Simulation summary

According to r2SCAN-L, a (1 1 0)-oriented cubic thallium hexafluorogermanate surface (Fm-3m) (12.0 Å thick) has an electron affinity (EA) of 2.8 eV.
According to r2SCAN+D4, a (1 0 0)-oriented tetragonal Ag4Al surface (I4/m) (9.5 Å thick) has a γ_surf of 1.4 J/m^2.
According to DFT-r2SCAN, a (10-10)-oriented hexagonal FePt5 surface (P-62m) (8.2 Å thick) has a D(E) averaged from about 0.2 eV below to about 0.2 eV above E_F of 0.925 states/eV per atom, a spin polarisation of the electronic states near the Fermi level of -38.18 % and a highest spin magnetic moment among all atomic sites of 3.560 μ_B.
At the DFT-r2SCAN level, a neutral Cu vacancy defect (6-fold site) in monoclinic ScCu9Al2 (C2/m) (relative to the pure elements, supercell of 36 atoms) shows an energy of formation of 0.4 eV.
At the DFT-HSE06 level, a (1 0 0)-oriented tetragonal Sn2SiGe3 surface (I-4m2) (film thickness: 6.3 Å, termination: H) (remark: doubtful: this k-mesh is coarse for a metal) shows an IP of 4.8 eV.
At the optB88-vdW level, rocksalt silver monofluoride (Fm-3m) shows an atomic volume of 15 Å3/atom. In the lab, it shows a volume of 14.89 Å³/atom (diffraction).
At the DFT-PBEsol level, a (11-20)-oriented rhombohedral SrBiO3 surface (R-3) (9.1 Å thick) shows a γ_surf of 0.6 J/m^2.
According to rVV10, hexagonal TaW3S2Se6 (P-6m2) has an E_form of -0.6 eV/atom.
According to PBEsol+DMFT, a neutral Pt-on-Mn antisite (site 2 of 2) in tetragonal Mn3PtN (P-4m2) (40-atom supercell) has a maximum PM-phase persistent d-shell moment of 3.602 μ_B and a max. instantaneous d moment of 3.766 μ_B.
At the DFT-PBEsol level, monoclinic K2Sn3Te5 (C2/m) shows a calculated E_g of 0.0 eV.
At the DFT-PBEsol level, a (0 1 0)-oriented orthorhombic Y2FeNiGe4 surface (Amm2) (6.1 Å thick) (remark: doubtful: the cells may differ in a second way, such as a distortion that only some of them made, so their differences needn't come from the stated change) shows a work function of 4.2 eV.
According to DFT-r2SCAN, triclinic Ag3AuO6 (P1) has an orientationally averaged effective hole mass (harmonic average) of 2.745 mₑ and a formation energy referenced to the Fdd2 phases of Ag2O3 and Au2O3 of -9.363 meV per atom.